Simulation summary

With r²SCAN+rVV10, we obtain for the (10-12) surface of CaAuSb (P63mc) a γ_surf of 0.8 J/m². Calculations on Ir3AcB (Pm-3m, No. 221) with r²SCAN+rVV10 yield a density of 16.58 g/cm3, a cohesive energy of 6.95 eV per atom and a DOS(EF) of 0.57 per eV per atom. With r2SCAN, we obtain for Pt2IrZr3Sc2 (Ama2, No. 40) a formation energy from the elements of -0.9 eV per atom. Calculations on Cs4S5 (Cm, No. 8) with HSE06 yield a calculated band-gap energy of 2.5 eV. With RPBE, we obtain for the (001) Ru4CaLiP4 surface (Cmmm, No. 65) a RPBE adsorption energy of N of -0.27 eV. With PET-MAD, on a structure that it relaxed and DFT didn't, we obtain for the (20-1) MoAs2 surface (C2/m, No. 12) a carbon adatom adsorption energy Ead predicted by an ML potential on its own relaxed structure of 2.97 eV, an oxygen adatom adsorption energy Ead predicted by an ML potential on its own relaxed structure of 0.76 eV and a MLIP adsorption energy difference (C minus O) at MLIP-optimized geometries of 2.21 eV. Calculations on the (001) TlBF6 surface (P2_1/c, No. 14) with band alignment in G0W0 (on r²SCAN's bands) yield a G0W0 ionization potential of 12.77 eV and an EA (G0W0, most stable surface) of 7.71 eV. Calculations on β-Zr (Im-3m) (no spin) with r2SCAN yield a cell volume per atom of 23 Å³ per atom. In experiments on Zr (Im-3m), the volume is 23.72 Å³/atom (diffraction). Calculations on RhSbS (P2_13, No. 198) with r²SCAN+rVV10 yield a formation energy from the elements of -0.7 eV per atom. Calculations on cubic SrCsBr3 (Pm-3m, No. 221) with HSE06 yield a calculated band-gap energy of 5.4 eV. Calculations on NiCeLa2O6 (P4/mmm, No. 123) with r²SCAN+U yield a density of 6.71 g/cm3 and a decomposition energy (negative if stable) of 78 meV atom⁻¹. With r²SCAN+rVV10, we obtain for the (100) PdS6Cl2 surface (P2_1/c, No. 14) a semi-local DFT ionization potential (IP) of 6.81 eV and an electron affinity (semilocal DFT) of 4.88 eV. Calculations on NiPrGe (P4/nmm, No. 129) with PBEsol yield a formation energy from the elements of -0.7 eV per atom. With r²SCAN+rVV10, we obtain for Zn2Ga2S5 (C2) a net magnetization of 0.0 Bohr magnetons per atom. Calculations on Al2SiO5 (Pnnm, No. 58) with r2SCAN yield a net magnetization of 0.0 Bohr magnetons per atom. Calculations on Al34Ga10B4N48:Si at a strain of +1% with HSE (32% exact exchange) yield an energy of formation from the unstrained binaries of 154 meV per cation. Calculations on RhF3 (R-3c, No. 167) with an optimally tuned hybrid with spin-orbit coupling yield a calculated band-gap energy of 3.4 eV. With r2SCAN, we obtain for CoLa2 (I4/mcm, No. 140) a density of 6.66 g/cm3, a cohesive energy of 4.14 eV per atom and a DOS(EF) of 0.70 per eV per atom. Calculations on the (001) BiAgSr surface (P4/nmm, No. 129) with r²SCAN+rVV10 yield a γ_surf of 0.5 J/m². Calculations on SiO2: α-quartz with 1 Al and 1 H added, and 2 O and 1 Si removed, in charge state +2, structure 5cc3d0 with PBEsol yield an E − E_initial of -1.00 eV. With r²SCAN+rVV10, with faces that a learned potential relaxed and DFT didn't, we obtain for LaSrAsSe (P4/mmm, No. 123) (face: (0 0 1)) a nanoparticle formation energy ΔEf at a size of 5 nm, using slab models relaxed only with a machine-learned interatomic potential of -1.893 eV per atom. Calculations on Ba2ScGaO5 (Cmcm) with r2SCAN yield a net magnetization of 0.0 Bohr magnetons per atom. With r2SCAN, we obtain for ZrOsP (P-62m) a calculated band-gap energy of 0.0 eV. As measured, it has a band gap of 0 eV (a metal, no gap). With r2SCAN, we obtain for Hf4NaP5 (I4/m, No. 87) a net magnetization of 0.0 Bohr magnetons per atom.